Calculated properties

DFT-PBE predicts that HfVSiGe in Pmm2, No. 25 ((001) in-plane biaxial strain of +2.4%) has a near-Fermi-level density of states (DOS, window half-width ≈ 0.2 eV) of 0.528 states/eV per atom, an E<sub>strained</sub> − E<sub>unstrained</sub> of 11.31 meV per atom and an average in-plane stress (σ<sub>xx</sub> + σ<sub>yy</sub>)/2 (tensile > 0) of 4.937 GPa.

LAK predicts that 4H-zinc selenide has a calculated E<sub>g</sub>^dir of 2.181 eV. Measurements on ZnSe (F-43m) find a band gap of 2.8 eV (bulk).

AM05 predicts that ordered Ga<sub>0.5</sub>Al<sub>0.5</sub>Sb in P-4m2, No. 115 has a cell volume per atom of 29.0 A^3/atom.

DFT-r2SCAN gives RbBiO<sub>2</sub> in R-3m, No. 166 an average electron effective mass of 0.35 mₑ.

DFT-PBE gives Ti<sub>4</sub>Fe<sub>2</sub>B in Fd-3m, No. 227 a magnetic moment per atom of 0.17 μ_B/atom.

DFT-PBEsol gives Co2Ni3Cu2 in Cm (+0.8% uniaxial strain along [001]) a longest Cu bond length in the first coordination shell of 2.562 Å and an average transverse strain of -0.278 %.

DFT-r2SCAN predicts that PdAu<sub>6</sub>Cu<sub>2</sub>Sn<sub>3</sub> in P-3m1, No. 164 (external pressure of 6 GPa) has a cell volume per atom of 17.0 A^3/atom.

DFT (LDA) predicts that ordered In<sub>0.5</sub>Ga<sub>0.5</sub>AlO<sub>3</sub> in Cm, No. 8 has a direction-averaged hole mass m<sub>h</sub> (harmonic mean) of 2.598 mₑ.

DFT-r2SCAN gives rutile tin dioxide (starting from orthorhombic Pnnm) a cell volume per atom of 12.1 A^3/atom. Experiment gives it a volume of 11.91 Å³/atom (diffraction).

DFT-PBEsol gives zinc-blende Si<sub>0.5</sub>Ge<sub>0.5</sub> ((001) in-plane biaxial strain of -0.75%) an E<sub>strained</sub> − E<sub>unstrained</sub> of 1.181 meV per atom and an average in-plane stress (σ<sub>xx</sub> + σ<sub>yy</sub>)/2 (tensile > 0) of -1.153 GPa.

GFN1-xTB (tight binding) gives NbPtS<sub>4</sub> in P2/m, No. 10 a cell volume per atom of 16.3 A^3/atom.

DFT-HSE06 predicts that Pb<sub>3</sub>Ti<sub>2</sub>SnO<sub>9</sub> in P4mm, No. 99 has a calculated E<sub>g</sub>^dir of 3.392 eV.

PBE+D3 gives ordered Cs<sub>0.5</sub>Rb<sub>0.5</sub>Cl in R-3m, No. 166 a c<sub>33</sub> of 17.52 GPa, a c<sub>44</sub> of 9.20 GPa, a VRH Poisson's ratio of 0.273, a longitudinal sound velocity v<sub>l</sub> (polycrystalline) of 2.658 km/s, an aggregate shear-wave velocity V<sub>S</sub> of 1.486 km/s and a Debye temperature from elastic wave velocities of 141.7 K.

PET-OMat-S (machine-learned potential) gives LuAlO3 in R3m (-3% biaxial strain in the (0001) plane) an E<sub>strained</sub> − E<sub>unstrained</sub> of 17.78 meV per atom and an average in-plane stress (σ<sub>xx</sub> + σ<sub>yy</sub>)/2 (tensile > 0) of -8.776 GPa.

DFT-r2SCAN gives InAl2AsP2 in Cm a direction-averaged hole mass m<sub>h</sub> (harmonic mean) of 0.291 mₑ.

DFT-PBEsol gives CuBSi in P6<sub>3</sub>/mmc, No. 194 a ΔE<sub>f</sub> of 0.39 eV atom⁻¹.

LAK gives Ti<sub>4</sub>CrC<sub>5</sub> in R-3m, No. 166 (-1.5% (0001) biaxial strain, out-of-plane dimension fixed) a magnetic moment per atom of 0.00 μ_B/atom.

GW (G0W0 from PBEsol) predicts that ordered Ge<sub>0.5</sub>Si<sub>0.5</sub>O<sub>2</sub> in Cmmm, No. 65 (uniaxial strain ∥ [100]: +3%) has a calculated E<sub>g</sub>^dir of 5.525 eV.

DFT-PBEsol predicts that FeCoSi<sub>4</sub> in R-3m, No. 166 (uniaxial strain ∥ [1-100]: -1.2%) has an a-axis lattice constant of 3.750 Å, a lattice constant c of 18.58 Å, a ρ of 4.958 g/cm3, a mean nearest-neighbour distance of 2.307 Å, a minimum distance from Fe to its nearest neighbors of 2.310 Å and a longest Fe bond length in the first coordination shell of 2.320 Å.

PET-OMAD-S+D3(BJ) (machine-learned potential) predicts that HfSSe in P3m1 (-1.5% uniaxial strain along [1-100]) has a cell volume per atom of 21.2 A^3/atom.

MACE-MPA-0 (machine-learned potential) gives ordered Sn<sub>0.5</sub>Ge<sub>0.25</sub>Si<sub>0.25</sub>O<sub>2</sub> in I-4, No. 82 a cell volume per atom of 10.4 A^3/atom.

DFT-PBEsol gives Ta<sub>5</sub>NbC<sub>6</sub> in Pmmm, No. 47 ((001) in-plane biaxial strain of +0.75%) a near-Fermi-level density of states (DOS, window half-width ≈ 0.4 eV) of 0.317 states/eV per atom, an E<sub>strained</sub> − E<sub>unstrained</sub> of 2.601 meV per atom and an average in-plane stress (σ<sub>xx</sub> + σ<sub>yy</sub>)/2 (tensile > 0) of 5.191 GPa.

r2SCAN+rVV10 gives tetradymite-type Sb<sub>2</sub>SeTe<sub>2</sub> a cell volume per atom of 31.0 A^3/atom. Measurements on it find a volume of 30.32 Å³/atom (302 K, diffraction).

DFT-r2SCAN gives ordered In<sub>0.8</sub>Al<sub>0.2</sub>P<sub>0.2</sub>Sb<sub>0.8</sub> in P4mm, No. 99 (remark: doubtful: it includes the strain energy of another functional's geometry) a ΔE<sub>f</sub> of 0.12 eV atom⁻¹.

DFT-r2SCAN gives TaWC<sub>2</sub> in Pmm2, No. 25 ((001) in-plane biaxial strain of +2%) a near-Fermi-level density of states (DOS, window half-width ≈ 0.2 eV) of 0.613 states/eV per atom, an average Fermi velocity of 3.753 10⁵ m/s, an E<sub>strained</sub> − E<sub>unstrained</sub> of 19.53 meV per atom and an average in-plane stress (σ<sub>xx</sub> + σ<sub>yy</sub>)/2 (tensile > 0) of 14.06 GPa.

RPBE gives LaBiGa<sub>2</sub>O<sub>6</sub> in R32, No. 155 an average electron effective mass of 0.42 mₑ.

revTPSS predicts that ZrMo<sub>3</sub>Fe<sub>3</sub>Ge<sub>6</sub> in Cmm2, No. 35 (remark: not the ground state; doubtful: it includes the strain energy of another functional's geometry) has a ΔE<sub>f</sub> of -0.31 eV atom⁻¹.

DFT-r2SCAN predicts that WTa<sub>5</sub>N<sub>6</sub> in C2/m, No. 12 has a near-Fermi-level density of states (DOS, window half-width ≈ 0.4 eV) of 0.287 states/eV per atom.

BLYP predicts that MgZr<sub>2</sub>N<sub>3</sub>Br in P4/mmm, No. 123 has a ΔE<sub>f</sub> of -1.56 eV atom⁻¹.

DFT (LDA) predicts that WPtS<sub>4</sub> in P2/m, No. 10 (remark: doubtful: it includes the strain energy of another functional's geometry) has a ΔE<sub>f</sub> of -0.47 eV atom⁻¹.

DFT-PBEsol gives ordered CsCl<sub>0.2</sub>Br<sub>0.8</sub> in I4/m, No. 87 (+4.5% [100]/[001] shear strain) a mean nearest-neighbour distance of 3.516 Å, a minimum distance from Cs to its nearest neighbors of 3.475 Å and a longest Cs bond length in the first coordination shell of 3.625 Å.

DFT-PBEsol gives IrPt<sub>2</sub>PdSi<sub>4</sub> in Pm, No. 6 (uniaxial strain ∥ [010]: -0.5%) a calculated electronic band gap of 0.00 eV.